With HSE06, we obtain for Al substituting for Sb in Ni2SnSb (space group Pmmn) (1 in 8) a density of states within about 0.4 eV of the Fermi level of 0.359 states/eV per atom. Calculations on the (010) surface of NbW3Mo (space group Fmm2) (6.7 Å film) with HSE06 yield a computed band gap of 0.00 eV. With HSEsol, we obtain for the (110) surface of MoTiGe4 (space group F222, #22) (slab thickness = 6.4 Å) a work function of 4.50 eV. With r2SCAN, we obtain for nitrogen on the oxygen site (N_O) (site 1 of 3) in SnPbO3 (space group C2/c, #15) (on 1 of 24 sublattice sites) a computed widest gap near the Fermi level of 0.767 eV and a computed gap between filled and empty levels of 0.721 eV. In experiments on undoped SnPbO3 (Fd-3m), the band gap is 2.8 eV (powder, UV-vis diffuse reflectance). With PET-OMat-S (machine-learned potential), we obtain for NiPtCoFe3 (space group P4mm, #99) a lowest optical phonon at the zone centre (negative if imaginary) of 79.85 cm⁻¹. Calculations on a neutral palladium monovacancy (V_Pd) (8-fold site) in Pd2Ti3Hf (space group P4mm, #99) (24 atoms per supercell, pure elements as reference) with rev-vdW-DF2 (remark: doubtful: it includes the strain energy of another functional's geometry) yield a formation energy of 2.50 eV. Calculations on a neutral indium monovacancy (V_In) in In2AuNa3 (space group Fd-3m, #227) (24 atoms per supercell, pure elements as reference) with optB88-vdW (remark: doubtful: it includes the strain energy of another functional's geometry) yield a formation energy of 0.98 eV. With MACE-MPA-0 (machine-learned potential), we obtain for the (010) surface of Ba2Au6AgZn (space group C2/m) (6.9 Å film) (remark: doubtful) a surface energy of 0.49 J/m². With HSE06, we obtain for Lu substituting for Y in YCu3Al2 (space group Cmcm) (1 in 4) a substitution energy of 0.29 eV. Calculations on Na substituting for Zn in chalcopyrite ZnSiP2 (space group I-42d) (1 in 8) with PBEsol yield a net spin moment of the cell of 0.997 μB and a largest spin moment on one atom of 0.091 μB. With PBEsol, we obtain for AgAs2 (space group P21/c, #14) a lattice constant a of 6.333 Å, a lattice constant b of 5.444 Å, a lattice constant c of 8.360 Å, a density of 6.444 g/cm³, a mean distance to the nearest neighbour of 2.477 Å and a β of the conventional cell of 112.8 °. Calculations on the (010) surface of MnTlCl3 (space group Pnma, #62) (slab thickness = 7.5 Å) with r2SCAN yield a magnetic moment of 1.00 μB per atom. With EAM (force field), we obtain for L12 AgPt3 (space group Pm-3m, #221) a volume of 15.1 Å³ per atom. When it is measured, the volume is 14.83 Å³/atom (diffraction). With r2SCAN, we obtain for In12NiCo (space group I4/mmm, #139) a density of states within about 0.4 eV of the Fermi level of 0.527 states/eV per atom and an energy of mixing from NiIn6 and CoIn6 in the P4/mmm structure of -0.201 meV/atom. With MACE-MPA-0 (machine-learned potential), we obtain for LaMnRuP2 (space group I-4m2) (remark: doubtful: it relaxed to a cell whose proportions differ from the given one's by over 8%) a lowest optical phonon at the zone centre (negative if imaginary) of 49.50 cm⁻¹. With r2SCAN, we obtain for Ni2Nb2GeSi (space group Pmc21, #26) a lattice constant a of 3.707 Å, a lattice constant b of 7.119 Å, a lattice constant c of 6.260 Å, a density of 8.121 g/cm³, a mean distance to the nearest neighbour of 2.423 Å and a shortest distance between two atoms of 2.276 Å.